Calculated properties

Formula, Space group, Case, experiment, Functional, Atomic volume [Å³/atom]
potassium lead bromide (KPbBr₃), Cmcm, -, -, HSEsol, 33.2
MnNiGe, P4/nmm, -, -, r2SCAN, 13.5
cobalt tin fluoride (CoSnF₈), P1̄, -, -, r²SCAN+U, 13.3
MnRhIr2Si2, P21/m, -, -, r2SCAN, 13.9
KAcFe2O6, Fm-3m, -, -, r²SCAN+U, 11.7
Na3PS4, I-42m, -, "Na3PS4 (P-421c): volume 21.44 Å³/atom (300 K, diffraction)", r²SCAN+rVV10, 22.8
TlAu2VO4, P-421c, -, -, r2SCAN, 18.6
intermetallic Ca₁₂Mg₂Cu₅, Imm2, -, -, r2SCAN, 30.6
cesium sodium lead oxide (CsNaPbO₃), C2/c, -, -, r²SCAN+rVV10, 18.0
intermetallic KCa₇, Im3̄m, -, -, r2SCAN, 45.5
MoO3, Pm-3m, -, MoO3 (Pnma): volume 12.68 Å³/atom (diffraction), r2SCAN, 13.6
rubidium copper chloride (RbCuCl₃), P2₁/c, -, RbCuCl3 (Pbcn): volume 25.63 Å³/atom (diffraction), r²SCAN+rVV10, 25.0
cesium cobalt vanadium chloride (Cs₂CoVCl₆), P3̄m1, -, -, r2SCAN, 27.1
lithium copper sulfide (Li₂Cu₅S₅), P3m1, without spin polarization, -, r2SCAN, 15.7
lithium molybdenum oxide (Li₂MoO₄), Cmcm, -, "Li2MoO4 (R-3): volume 13.49 Å³/atom (150 K, diffraction)", PBE, 12.2
GdWB3, P21/m, -, -, r2SCAN, 11.6
spinel ZnCr₂O₄, -, -, "volume 10.32 Å³/atom (298 K, diffraction)", r2SCAN, 10.3
potassium vanadium selenide (KV₂Se₄), P1̄, -, -, PBE, 25.1
potassium niobium fluoride (KNbF₆), Cmcm, -, KNbF6 (P-4c2): volume 16.85 Å³/atom (diffraction), PBE, 27.5
Ba4P2Te, R-3m, -, -, r²SCAN+rVV10, 38.9
Zn2Ni3MnO8, R-3m, -, -, r2SCAN, 9.9
Cr2O5, C2/m, -, -, HSE06, 15.1
copper iron oxide (CuFe₂O₄), C2/c, -, -, r²SCAN+rVV10, 10.3
Ba₃GeO₅, I4/mcm, -, -, PBE, 17.8
lanthanum rhodium arsenide (LaRh₂As₂), P4/nmm, -, -, r2SCAN, 18.6
NaLiBaZnAs₂, C2/m, without spin polarization, -, PBE, 25.6
Ti₃V₃Si₂B, P6̄2m, -, -, r2SCAN, 13.5
IrTeBr, F4̄3m, -, -, r²SCAN+D4, 27.2
molybdenum phosphide (Mo₈P₅), Pm, -, volume 14.29 Å³/atom (diffraction), r2SCAN, 14.3
tetragonal TlInSe₂, -, -, volume 27.90 Å³/atom (diffraction), r²SCAN+rVV10, 27.9
titanium niobium chloride (TiNbCl), P3̄m1, -, -, vdW-DF-cx, 18.3
rubidium beryllium phosphide (RbBeP), Pmn2₁, -, -, r²SCAN+rVV10, 22.5